PBE0@PBE predicts that monoclinic AlGa7P3As5 in Cm, #8 ((001) biaxial strain, ε = +1.6%) has a calculated smallest direct gap of 2.200 eV.
SevenNet-0 (machine-learned potential) predicts that tetragonal ordered Sc0.5In0.5N in P4/mmm, #123 (pressurized to 6 GPa) has a Hill shear modulus of 96.94 GPa, a VRH Young's modulus of 251.5 GPa, an elastic stiffness constant C11 of 341.7 GPa, an elastic stiffness constant C12 of 120.8 GPa, an elastic stiffness constant C13 of 149.3 GPa and an elastic stiffness constant C33 of 336.9 GPa.
PBEsol predicts that rhombohedral ordered W0.5Mo0.5B2 in R-3m, #166 ((10-10) biaxial strain, ε = -0.75%) has a unit-cell parameter a of 3.002 angstrom, a lattice constant c of 41.40 angstrom, a ρ of 10.02 g cm⁻³, an average nearest-neighbor distance of 1.922 angstrom, a minimum first-shell distance around W of 2.197 angstrom and a distance from W to its farthest first-shell neighbor of 2.367 angstrom.
PBE+D3(BJ) gives trigonal ordered NbS1.5Se0.5 in P3m1, #156 an enthalpy of formation of -1.10 eV/atom.
r2SCAN gives monoclinic TiNb3Ta2C6 in Pm, #6 a minimum first-shell distance around Ta of 2.205 angstrom and a distance from Ta to its farthest first-shell neighbor of 2.238 angstrom.
LDA predicts that cubic PbGe in F-43m, #216 (pressurized to 4.5 GPa) (remark: doubtful: it includes the strain energy of another functional's geometry) has an enthalpy difference with respect to the NiAs-type structure of 130.0 meV atom⁻¹.
MACE-MPA-0 (machine-learned potential) gives trigonal gallium tantalate (GaTaO4) in P3_121, #152 an enthalpy of formation of -2.51 eV/atom.
r2SCAN predicts that orthorhombic Si7C in Amm2, #38 ((001) biaxial strain, ε = -3.6%) has a unit-cell parameter a of 3.513 angstrom, a b-axis lattice constant of 7.090 angstrom, a lattice constant c of 10.66 angstrom, a ρ of 2.609 g cm⁻³, an average nearest-neighbor distance of 2.113 angstrom and a minimum first-shell distance around Si of 1.968 angstrom.
PBEsol predicts that hexagonal VTi7 in P-6m2, #187 has a density of electronic states g(E) within roughly 0.2 eV on either side of the Fermi level of 1.351 states/eV per atom.
PBEsol predicts that orthorhombic silver sulfide (Ag2S) in Cmcm, #63 ((100) biaxial strain, ε = -2.4%) (remark: doubtful) has an ε(0) of 18.4. In experiments on unstrained Ag2S (P21/c), the static permittivity is 10 (300 K).
WC gives cubic RuAl2 in Fm-3m, #225 a density of electronic states g(E) within roughly 0.2 eV on either side of the Fermi level of 0.404 states/eV per atom and an average electron speed at the Fermi level of 7.797 10⁵ m/s.
PBE gives orthorhombic ordered W0.5Mo0.5O3 in Cmcm, #63 (Cmcm chemical order, 100% hetero-pairs) (remark: doubtful) an electron effective mass m* of 0.28 m₀.
LDA gives orthorhombic Zr2PbBaO6 in Pmm2, #25 ((001) biaxial strain, ε = -3%) an electron effective mass m* of 0.65 m₀.
HSE06@PBE gives SnGe4SiN8 in C2/m (-1.2% biaxial strain in the (010) plane) a calculated bandgap energy of 2.67 eV.
MACE-MPA-0 (machine-learned potential) gives hexagonal iron arsenide (FeAs) in P6_3/mmc, #194 (constrained to the FeSb lattice) (remark: without LO-TO splitting) an ω_max(Γ) of 168 1/cm.
r2SCAN gives alpha-tungsten ((001) biaxial strain, ε = -3%) a calculated bandgap energy of 0.00 eV. Measurements on unstrained W (Im-3m) find a band gap of 0 eV (a metal, no gap).
MACE-MPA-0 (machine-learned potential) gives cubic double perovskite barium magnesium tungstate (-3% [001] uniaxial strain) a cell volume per atom of 13.8 Å³/atom. Measurements on unstrained Ba2MgWO6 (Fm-3m) find a volume of 13.35 Å³/atom (diffraction).
PET-OMat-S (machine-learned potential) gives cubic Zn3Zr in Pm-3m, #221 an enthalpy of formation of -0.26 eV/atom.
PBE gives cubic iron (Fe) in Fm-3m, #225 (remark: doubtful) a bulk modulus of 287 GPa. As measured, Fe (Im-3m) has a bulk modulus of 165 GPa.
PBEsol predicts that LuAu2 in I4/mmm has an in-plane ρ_0 × λ (⊥ c) of 15.89 10⁻¹⁶ Ω m² and an out-of-plane (c-axis) ρλ product of 14.19 10⁻¹⁶ Ω m².
PBE predicts that Hf5CN4 in C2/m (-0.5% uniaxial strain along [010]) has a cell volume per atom of 11.8 Å³/atom.
PBEsol gives rhombohedral HgAu3MnBe3 in R3, #146 ((0001) biaxial strain, ε = +3%) an ε_⊥ (normal to the (0001) plane) of -2.760 %.
PET-MAD-S 1.6 (machine-learned potential) gives Ga3Al3N5P in P3m1 (+1% uniaxial strain along [1-100]) an energy difference ΔE with respect to the unstrained lattice of 0.832 meV atom⁻¹ and a uniaxial stress (tension positive) of 2.197 GPa.
LDA+U gives H2NiO2 in P-3m1 (+0.75% biaxial strain in the (0001) plane) a total magnetic moment per atom of 0.40 Bohr magnetons per atom.